Computed values

| Formula | Symmetry | Case | Theory | Remark | Result | lab value |
|---|---|---|---|---|---|---|
| Cs2HfS4 (cesium hafnium sulfide) | Pbca | - | hybrid DFT (HSE06) | - | computed band gap 3.12 eV | - |
| ordered CdTe0.25Se0.75 | Pmm2 | (122) facet | r2SCAN+rVV10 | - | surface energy 0.44 J/m² | - |
| β-As2Te3 | R-3m | - | rev-vdW-DF2 | - | density 6.26 g/cm³; energy above competing phases -5 meV/atom | As2Te3 (monoclinic, C2/m): density 6.25 g/cm³ |
| Zr-Ni-Sn compound Zr2Ni2Sn | P4/mbm | - | DFT (r2SCAN) | - | bulk modulus 146 GPa | - |
| Y11ThTa3TcO28 | P2 | - | PBE0 | - | computed band gap 4.23 eV | - |
| La4GeN3 | P21/m | - | DFT (r2SCAN) | - | shear modulus 45 GPa; Young's modulus 116 GPa | - |
| ordered Ba1.5Sr0.5Ge | P21/m | (100) facet | RPBE | on (100), N next to Ba, H to Ba and Ge | barrier to splitting gaseous NH3 in RPBE 0.33 eV; barrier to splitting adsorbed NH3 in RPBE 0.76 eV; transition-state energy for splitting NH3 in RPBE 0.33 eV | - |
| Hf12Re3Os6Ag5 | Cmmm | - | DFT (r2SCAN) | - | formation energy -0.45 eV per atom | - |
| CdSb2O6 | P321 | - | r2SCAN for the defects, against the other code's G0W0 band edges | - | p-type doping limit above G0W0's valence-band top 2.22 eV; n-type doping limit below G0W0's conduction-band bottom -1.45 eV | - |
| Ni3Sn2Ir4Te6 (nickel tin iridium telluride) | P-3m1 | - | r2SCAN+rVV10 | - | volume 20.0 Å³ per atom | - |
| ordered Mg0.25Zn0.75O | Cm | - | the study of doping limits (r2SCAN, against HSE06's band edges) | - | n-type doping limit below the conduction-band bottom -1.53 eV; p-type doping limit above the valence-band top 0.25 eV; lower doping limit -1.53 eV | - |
| ordered Mg0.5Zn0.5Te | I-42d | (110) facet | DFT (r2SCAN) | - | ionization potential 5.77 eV | - |
| MnIrSi2 (manganese iridium silicide) | Fm-3m | compare: mixture | PBEsol against the same mixture relaxed again | - | energy in PBEsol above the mixture of its competing phases 18 meV per atom | - |
| AgS2 (silver sulfide) | Pnnm | - | r2SCAN+rVV10 | - | bulk modulus 70 GPa | - |
| Pb2MnO4 | P42/mbc | - | DFT (r2SCAN) | - | largest atomic moment 2.52 μB; magnetisation 0.00 T; lead of parallel spins over the best other order -5 meV per magnetic atom | - |
| half-Heusler NiZnSb | - | (110) facet | RPBE | on (110), nearest to Ni | energy of CH4's fragments side by side in RPBE 1.30 eV | - |
| ZnNiP2S6 | Cc | (010) facet | r2SCAN+rVV10 | - | surface energy 0.64 J/m² | - |
| ScHf4N4 (scandium hafnium nitride) | I4/m | - | DFT (r2SCAN) | - | density 11.66 g/cm³; energy above competing phases 77 meV/atom; cohesive energy 7.16 eV/atom; states at Fermi level 0.32 per eV per atom | - |
| NdUO4 | I41/amd | - | DFT (r2SCAN) | - | formation energy -3.67 eV per atom | - |
| KBa3Sn2TaO10 | P4/mmm | - | DFT (r2SCAN) | - | bulk modulus 125 GPa | - |
| D022 VPt3 | - | - | DFT (r2SCAN) | - | largest atomic moment 1.37 μB; magnetisation 0.00 T; size of the spin polarisation at Fermi level 0.00 %; lead of parallel spins over the best other order -21 meV per magnetic atom | saturation moment per atom 0.025 μB (4.2 K, high-field magnetization to 150 kOe); VPt3 (phase not stated): ordered moment 1 μB (for V, 1.7 K, atomically ordered) |
| Ta-Pd compound TaPd2 | I4/mmm | - | DFT (LDA) | - | shear modulus 57 GPa; Young's modulus 158 GPa | - |
| Cs2MgAlGe2 | P-4m2 | - | DFT (r2SCAN) | - | volume 31.5 Å³ per atom | - |
| La-Ni compound LaNi2 | P63/mmc | C at an interstitial site | DFT (r2SCAN) | - | binding energy of one added C atom 0.27 eV; volume that one added C atom takes up 10.4 Å³; change of the cell's net moment with one C atom added 0.00 μB | - |
| NaAg3O4 (sodium silver oxide) | Pmmm | neutral O-site vacancy, O-rich limit | DFT (r2SCAN) | - | formation energy 0.64 eV | - |
| TlRhTe2 | P63/mmc | no spin | r2SCAN+rVV10 | - | formation energy -0.36 eV per atom | - |
| MoB4 (molybdenum boride) | R-3m | (01-12) facet | DFT (LDA) | - | surface energy 3.18 J/m² | - |
| KAlSb4 | Pnma | - | hybrid DFT (HSE06) | - | computed band gap 0.76 eV | - |
| Ru2AlGe2 (ruthenium aluminum germanide) | I4/mmm | - | DFT (r2SCAN) | - | volume 14.1 Å³ per atom | - |
| CsAsSeS5 | P21/m | - | r2SCAN+rVV10 | - | net magnetic moment 0.00 μB per atom | - |
| La2Rh3Si (lanthanum rhodium silicide) | R-3m | - | DFT (r2SCAN) | - | computed band gap 0.00 eV | - |
| half-Heusler NbCoSb | F-43m | - | r2SCAN+rVV10 | - | density 8.71 g/cm³; cohesive energy 5.06 eV/atom; states at Fermi level 1.137 per eV per atom | density 8.866 g/cm³ (half-Heusler, polycrystal, from lattice constant, hot pressed at 1100 C, X-ray density) |